First-principles data

Sn3SiGe2O12 in P2, #3
functional: MACE-MPA-0 (machine-learned potential)
formation enthalpy: -1.83 eV atom⁻¹

(0 1 0) NbTa2C3 surface in Immm, #71, 9.0-Å-thick slab
functional: PET-OMAD-S (machine-learned potential)
surface formation energy: 1.57 J/m2

AlAs
functional: DFT-PBEsol
volume: 22.9 A^3/atom
expt.: volume = 22.67 Å³/atom (diffraction)

monoclinic ZrLi2O3 in C2/c, #15
functional: GW (G0W0 from PBE)
calculated electronic band gap: 5.77 eV
expt.: smallest direct gap = 5.5 eV (powder, UV-vis diffuse reflectance)

HfZr2N3 in P-3m1
functional: r²SCAN+rVV10
calculated electronic band gap: 0.00 eV

(1 1 0) zircon-type ZrSiO4 surface, 9.4-Å-thick slab
functional: rigid-ion Morse (force field)
surface formation energy: 2.27 J/m2

cubic Na3SbS4
functional: DFT-PBE
static k value: 18.4

Zn2Cd2Mg2S5O in Cm, #8
functional: PBE+D3(BJ)
hole effective mass (harmonic mean over directions): 0.578 m_e
MgCdZnO3–MgCdZnS3 mixing energy (Cmc21 endmembers as reference): 23.05 meV per atom

monazite-type CrSrO4
functional: DFT-PBEsol
minimum atomic pair distance r_min: 1.639 Å

Mo2WNb2 in I4/mmm, #139
functional: MACE-MPA-0 (machine-learned potential)
B_0: 273 GPa

Ag2Li in P-3m1, #164, neutral silver vacancy, 27 atoms per supercell
functional: DFT-PBE
remark: doubtful
electronic DOS in a window of about ±0.4 eV centered on the Fermi energy: 0.300 states/eV per atom

TiZr3Se8 in Pmm2, #25, freestanding sheet, 2-layer
functional: PBE+D3(BJ)
calculated minimum direct band gap: 0.441 eV